hcp magnesium (P6_3/mmc, no. 194) (biaxially strained by +0.5% in the (0001) plane) was studied in DFT-PBEsol, where its density of states N(E) averaged over approximately E_F ± 0.2 eV equals 0.430 states/eV per atom, its free-carrier plasma energy averaged over all directions equals 7.713 eV, its in-plane Drude plasma frequency equals 7.537 eV, its c-axis Drude plasma frequency equals 8.053 eV, its ρ_0λ averaged over transport directions equals 9.621 10⁻¹⁶ Ω m² and its ρλ perpendicular to the c-axis equals 9.970 10⁻¹⁶ Ω m².

zinc-blende InP (F-43m) (+1.5% biaxial strain in the (111) plane) was studied in GFN1-xTB (tight binding), where its strain energy equals 4.461 meV per atom and its mean in-plane stress (negative in compression) equals 1.770 GPa.

Within DFT-PBE, Al2AsSb (P-4m2) is found to have a reciprocal of the direction-averaged inverse hole effective mass of 0.198 m_e.

Within mBJ, tetragonal zirconia is found to have an electron effective mass of 0.99 m_e.

Within DFT-PBEsol, rock-salt calcium sulfide is found to have an elastic modulus C44 of 33.66 GPa, a Poisson's ratio from the Hill-averaged bulk and shear moduli of 0.223, an isotropic aggregate V_P of 6.632 km/s, a shear sound speed (polycrystalline) of 3.960 km/s and a Debye temperature derived from elastic moduli of 462.8 K.

rock-salt lithium chloride (Fm-3m, no. 225) was studied in PW91, where its electron effective mass equals 0.47 m_e.

Within DFT-PBEsol, Heusler ScCu2In (Fm-3m) (remark: without LO-TO splitting) is found to have a top zone-centre optical mode of 237 cm-1.

Within PET-MAD-S 1.6 (machine-learned potential), MoTiN2 (Imm2, no. 44) is found to have a bulk modulus K of 255 GPa.

Within DFT-PBEsol, RhAgCu2 (P4/mmm) is found to have a bulk modulus K of 180 GPa.

AlInMgO4 (R3m, no. 160) (keeping the CdInAlO4 lattice) was studied in RPBE, where its calculated bandgap equals 1.78 eV.

MoVC2 (R-3m) was studied in PET-MAD-S 1.6 (machine-learned potential), where its Hill shear modulus equals 146.2 GPa, its polycrystalline Young's modulus (Hill) equals 370.3 GPa, its elastic modulus C11 equals 442.4 GPa, its elastic modulus C12 equals 150.2 GPa, its elastic modulus C13 equals 192.4 GPa and its elastic modulus C33 equals 419.0 GPa.

Within HSE06@PBE, InAl2P3 (I-4m2) is found to have a calculated min. direct gap of 2.527 eV.

GaBAsSb (R3m, no. 160) was studied in MACE-MPA-0 (machine-learned potential), where its bulk modulus K equals 72 GPa.

Al2Hf (P6/mmm, no. 191) was studied in DFT-r2SCAN, where its ⟨v_F⟩ equals 6.399 10⁵ m/s, its Hill shear modulus equals 71.18 GPa, its polycrystalline Young's modulus (Hill) equals 178.1 GPa, its elastic modulus C11 equals 197.7 GPa, its elastic modulus C12 equals 85.02 GPa and its elastic modulus C13 equals 74.02 GPa.

Within DFT-PBE, hexagonal lanthanum oxysulfide (biaxially strained by +4.5% in the (0001) plane) is found to have an electron effective mass of 1.06 m_e.

Within MACE-MPA-0 (machine-learned potential), TaSiC2 (P-4m2) is found to have a Hill shear modulus of 40.25 GPa, a polycrystalline Young's modulus (Hill) of 111.1 GPa, an elastic modulus C11 of 260.3 GPa, an elastic modulus C12 of 77.02 GPa, an elastic modulus C13 of 115.2 GPa and an elastic modulus C33 of 252.7 GPa.

InGaNSb (R3m) was studied in DFT-PBEsol, where its a-axis lattice constant equals 3.877 angstrom, its unit-cell edge length c equals 19.73 angstrom, its density ρ equals 6.213 g/cc and its nearest-neighbor distance averaged over all atoms equals 2.181 angstrom.

In the lab, Ga0.5In0.5P (alloy, F-43m) shows an electron mobility of 3000 cm²/(V s) (2e+15 carriers per cm³, 300 K, undoped, n-type), an electron mobility of 3000 cm²/(V s) (2e+15 carriers per cm³, 300 K, n-type, undoped) and a hole mobility of 40 cm²/(V s) (1e+18 carriers per cm³, 300 K, p-type, Zn-doped). ordered Ga0.5In0.5P (P3m1, no. 156) was studied in PBEsol on HSE06 bands with spin–orbit coupling, where its electron mobility (directional average, 300 K) equals 1903 cm²/Vs, its basal-plane electron mobility at 300 K equals 2105 cm²/Vs, its μ_e,∥c (300 K) equals 1498 cm²/Vs, its p-type carrier mobility at 300 K (orientational average) equals 170.7 cm²/Vs and its hole mobility along the c axis at 300 K equals 109.9 cm²/Vs.

Experiment gives unstrained ZnO (wurtzite, P63mc) a band gap of 3.37 eV (bulk). wurtzite zinc oxide (biaxially strained by +1% in the (0001) plane) was studied in HSE06@PBE, where its calculated bandgap equals 2.58 eV.

Within DFT-r2SCAN, NaTaN2 (R-3m) (-0.8% biaxial strain in the (11-20) plane) (remark: doubtful) is found to have an electron effective mass of 0.60 m_e.

When AgInO2 (3-layer polytype, R-3m) at ambient pressure is measured, a = 3.277, c = 18.887 Å (powder XRD). delafossite silver indium oxide (R-3m, no. 166) (under an applied pressure of 4 GPa) was studied in DFT-PBEsol, where its a-axis lattice constant equals 3.230 angstrom, its unit-cell edge length c equals 18.76 angstrom, its density ρ equals 7.486 g/cc, its nearest-neighbor distance averaged over all atoms equals 2.075 angstrom, its shortest O nearest-neighbour distance equals 2.049 angstrom and its maximum first-shell bond length around oxygen equals 2.154 angstrom.

Mo2WNb (Fm-3m, no. 225) was studied in DFT-PBEsol, where its volume per atom equals 15.9 Å^3/atom.

AlCu2Pt (Fm-3m, no. 225) (keeping the ZrCu2Al lattice) was studied in DFT-r2SCAN, where its density of states N(E) averaged over approximately E_F ± 0.2 eV equals 0.336 states/eV per atom, its ⟨v_F⟩ equals 10.17 10⁵ m/s, its elastic modulus C11 equals 71.64 GPa, its elastic modulus C12 equals 97.66 GPa and its elastic modulus C44 equals 55.07 GPa.

In experiments on Na2Se (Fm-3m), a = 6.823 Å (antifluorite) and the density is 2.625 g/cm³ (C1). Within DFT-PBEsol, antifluorite sodium selenide is found to have an a-axis lattice constant of 6.778 angstrom, a density ρ of 2.665 g/cc, a nearest-neighbor distance averaged over all atoms of 2.935 angstrom and a mean separation ⟨d⟩ between sodium and its 4 closest neighbors of 2.935 angstrom.